Computed values

crystal  symmetry  system  functional  remark  result  lab value
In2Ga3P2Bi3  R3m  -  PET-OMAD-S (machine-learned potential)  -  lowest optical phonon at the zone centre (negative if imaginary) 21.60 cm⁻¹  -
GaAl3P3Sb  P3m1  -  HSE06 hybrid DFT  -  bulk modulus 78 GPa  -
FeCo2PtB2  Fmm2  -  HSE06 hybrid DFT  -  calculated band gap 0.00 eV  -
K4NaAg3O4  I-42m  -  MACE-MPA-0 (machine-learned potential)  -  highest zone-centre vibration of the computed cell 302.9 cm⁻¹  -
alpha-B  R-3m  -  PET-OMat-S (machine-learned potential)  without LO-TO splitting  highest zone-center phonon frequency 1198 cm-1  -
Mg3Nb2O8  C2/m  -1.5% uniaxial strain along [001]  HISS  without LO-TO splitting  highest zone-center phonon frequency 900 cm-1  -
CuYGeS4  I-4  -  GGA-PBEsol  -  formation energy -0.89 eV/atom  -
CdPb3Sn2Te6  Pm  external pressure of 3 GPa  r2SCAN meta-GGA  without LO-TO splitting  highest zone-center phonon frequency 138 cm-1  -
Al3GaO6  Pc  +1% [010] uniaxial strain  GGA-PBEsol  -  energy relative to the unstrained cell 1.001 meV/atom; uniaxial stress, positive in tension 3.688 GPa  -
BaCaTiSe4  P4/nbm  -  SevenNet-0 (machine-learned potential)  -  volume 35.1 Å³/atom  -
RbYS2  R-3m  -  HSE06@PBE  -  calculated band gap 3.31 eV  RbYS2 (R-3m): band gap 4.04 eV (doped, band edge in photoluminescence excitation)
LaMnSi2  Cmcm  -  SevenNet-0 (machine-learned potential)  -  lowest optical phonon at the zone centre (negative if imaginary) 74.69 cm⁻¹  -
WNbSi4  P4/nmm  -  DFT-LDA  -  volume 13.8 Å³/atom  -
TaAu  P4/mmm  -  r2SCAN meta-GGA  -  volume 17.3 Å³/atom  -
RbInS2  I4/mcm  -  GGA-PBEsol  -  calculated smallest direct gap 2.151 eV  -
In2Al3GaAs4Sb2  Cm  -  r2SCAN meta-GGA  -  formation energy -0.37 eV/atom  -
Cd2ZnO3  Cc  -  PET-MAD-S 1.6+D3(BJ) (machine-learned potential)  -  volume 14.4 Å³/atom  -
Ga5N4P  Imm2  -  GGA-PBEsol  -  formation energy -0.42 eV/atom  -
In4GaPAs4  Imm2  -  AM05  -  formation energy -0.22 eV/atom  -
Zn3ScS4  Cmmm  at the lattice parameters of Mg3ScS4  vdW-DF-C09  -  density of states within about 0.2 eV of the Fermi level 0.380 states/eV per atom  -
HfNiCuIn  F-43m  -  HISS+SOC  -  volume 15.5 Å³/atom  -
Zr3Pt3Ge2C  I-4m2  -  DFT-LDA  -  formation energy -0.50 eV/atom  -
InAlSb2  P-4m2  -  DFT-LDA  -  lowest optical phonon at the zone centre (negative if imaginary) 36.79 cm⁻¹  -
CsCl-type H4NF  -  under +3% shear between [110] and [001]  SevenNet-0 (machine-learned potential)  -  energy relative to the unstrained cell -0.006 meV/atom; shear stress 0.005 GPa  -
Ca2LaC2  R-3m  -  DFT-LDA  -  density of states within about 0.2 eV of the Fermi level 1.408 states/eV per atom  -
Ga2Al3As5  Cm  -  DFT-LDA  -  volume 22.4 Å³/atom  -
Ti2ZnGe3  Amm2  under biaxial strain of +2% in the (100) plane  r2SCAN meta-GGA  -  longest distance from Ti to its first shell of neighbours 3.277 Å; strain normal to the (100) plane -1.403 %  -
PbLa2SnO6  R3  -  r2SCAN meta-GGA  without LO-TO splitting  highest zone-center phonon frequency 577 cm-1  -
YSnN2  R-3m  -  GGA-PBEsol  -  elastic Debye temperature 432.4 K  -
Ag2CuGeS4  I-4  -  PET-OMat-S (machine-learned potential)  without LO-TO splitting  highest zone-center phonon frequency 335 cm-1  -
YRh2NiB  P4/mmm  -2% uniaxial strain along [100]  r2SCAN-L  -  volume 14.0 Å³/atom  -
Ir2CuNi  I-4m2  -  r2SCAN meta-GGA  -  volume 12.7 Å³/atom  -